Simulation summary

C14 YRu2(10-10) surface, 13.5 Å thin film; HSE (remark: doubtful: it includes the strain energy of another functional's geometry); surface energy 1.94 J/m2
Fe4Pd2Pt3 (Fmm2, No. 42); r²SCAN (remark: doubtful: the cells may differ in a second way, such as a distortion that only some of them made, so their differences needn't come from the stated change); largest spin moment on one atom 3.293 μB
Au2SiTe4(101) surface (I-42m, No. 121), 5.2 Å thin film; GGA-PBEsol; work function 5.07 eV
TaPd5Zn4 (P4/mmm), (110) surface, 6.0 Å film; r²SCAN; work function 4.45 eV
NaScGe2O6 pyroxene; GGA-PBEsol; volume 12.4 Å³/atom [measured: volume = 12.38 Å³/atom (293 K, diffraction)]
Cd3Hg2STe4(010) surface (P1, No. 1), 9.0 Å thin film; HSE; surface energy 0.18 J/m2
TbCuSi (P63/mmc, No. 194), neutral Cu vacancy, supercell size: 24 atoms; GGA-PBEsol; density of states within about 0.4 eV of the Fermi level 2.399 states/eV per atom; spin polarisation near the Fermi level -80.56 %; net spin moment of the cell 48.59 μB; largest spin moment on one atom 5.950 μB
In3Al2Sb5 (R3m, No. 160), Sn-for-Al substitution (site 2 of 2), 1 out of 8; HSE; calculated gap between filled and empty levels 0.000 eV
Co2Ni (I41/amd, No. 141); MEAM (force field); bulk modulus 207 GPa
Pt2SSe2Te (Pm, No. 6), neutral Se vacancy (site 1 of 4), supercell size: 24 atoms; r2SCAN+D3(BJ); mean outward shift of the defect site's first shell of neighbours 0.012 Å; largest shift of a host atom 0.086 Å
CsYIn2Cl6 (R3, No. 146), neutral Y-on-In antisite (site 2 of 2), supercell size: 30 atoms; BLYP; net spin moment of the cell 1.903 μB; largest spin moment on one atom 0.632 μB
WPt5Cu4 (P4/mmm); r²SCAN; density of states within about 0.2 eV of the Fermi level 0.685 states/eV per atom
LaSc2Rh9(100) surface (C2/m, No. 12), 12.6 Å thin film; GGA-PBEsol; surface energy 2.05 J/m2
Ca3Zn(010) surface (Pnma, No. 62), 14.9 Å thin film; HSE; calculated band gap 0.00 eV
BaPb3, (0001) thin film, around 14 angstroms thick, outermost lead swapped out for indium; HISS; calculated band gap 0.00 eV
TiNbGe(10-10) surface (P-62m, No. 189), 17.8 Å thin film; BEEF-vdW; density of states within about 0.2 eV of the Fermi level 0.692 states/eV per atom
YCu2As2 (P-3m1, No. 164); GGA-PBEsol; lowest optical phonon at the zone centre (negative if imaginary) 66.93 cm⁻¹
AcOH(110) surface (F-43m, No. 216), 8.3 Å thin film; GGA-PBEsol; ionization potential 4.10 eV
V2Rh3(010) surface (Immm, No. 71), 7.1 Å thin film; HSE (remark: doubtful: it includes the strain energy of another functional's geometry); surface energy 2.80 J/m2
Y4As3Te (Pmmm, No. 47), neutral Y vacancy (site 2 of 3), supercell size: 32 atoms; DFT-LDA; density of states within about 0.4 eV of the Fermi level 0.198 states/eV per atom
Sr3CoC3N3 (P63/m, No. 176); HSE; lattice constant a 8.661 Å; lattice constant c 5.401 Å; density 3.784 g/cm³; mean distance to the nearest neighbour 1.676 Å; mean distance from N to its nearest neighbour 1.228 Å
Cd3Zn4Te7 (P1, No. 1), neutral Cd vacancy (site 3 of 3), supercell size: 42 atoms; rev-vdW-DF2; calculated widest gap near the Fermi level 0.852 eV; calculated gap between filled and empty levels 0.000 eV
ScTaCo2Bi2(010) surface (Pmn21, No. 31), 8.6 Å thin film; HSE; ionization potential 4.29 eV
RhCo8S8 (I4/mmm, No. 139), N-for-S substitution (5-fold site), 1 out of 16; r²SCAN; density of states within about 0.4 eV of the Fermi level 0.485 states/eV per atom
CePdSb (P63/mmc), (11-20) surface, 9.1 Å film; GGA-PBEsol; density of states within about 0.2 eV of the Fermi level 3.015 states/eV per atom; spin polarisation near the Fermi level 92.06 %; largest spin moment on one atom 0.945 μB
In2AlAs3(010) surface (Imm2, No. 44), 6.3 Å thin film; DFT-LDA; ionization potential 5.21 eV
tantalum ditelluride, vanadium-for-Ta substitution in a sheet, 1 out of 12; HSE (remark: doubtful: the cells may be in different spin or electronic states, so their differences needn't come from the stated change); substitution energy -1.31 eV
NbGaF6, (001) thin film, thickness: approx. 13 Å, indexing: ordered cell, substitution: Br for outermost F; GGA-PBEsol; mean distance to the nearest neighbour 2.023 Å; height between the outermost atoms 13.71 Å; distance from a replaced site to the nearest atom of the rest of the film 2.466 Å
Ag3AuSe2(10-10) surface (R32, No. 155), 6.3 Å thin film; GGA-PBEsol; surface energy 0.25 J/m2
Y2RhAl4Ge2(001) surface (I4/mmm, No. 139), 9.8 Å thin film; GGA-PBEsol; surface energy 1.09 J/m2
Cu2VS4 (P-42m, No. 111), 2D sheet, N = 2 layers; optB86b-vdW; density of states within about 0.2 eV of the Fermi level 0.817 states/eV per atom
VFeIrRh (I-4m2, No. 119), neutral Ir vacancy, supercell size: 32 atoms; r²SCAN (remark: doubtful); density of states within about 0.4 eV of the Fermi level 0.785 states/eV per atom; net spin moment of the cell 0.000 μB; largest spin moment on one atom 3.204 μB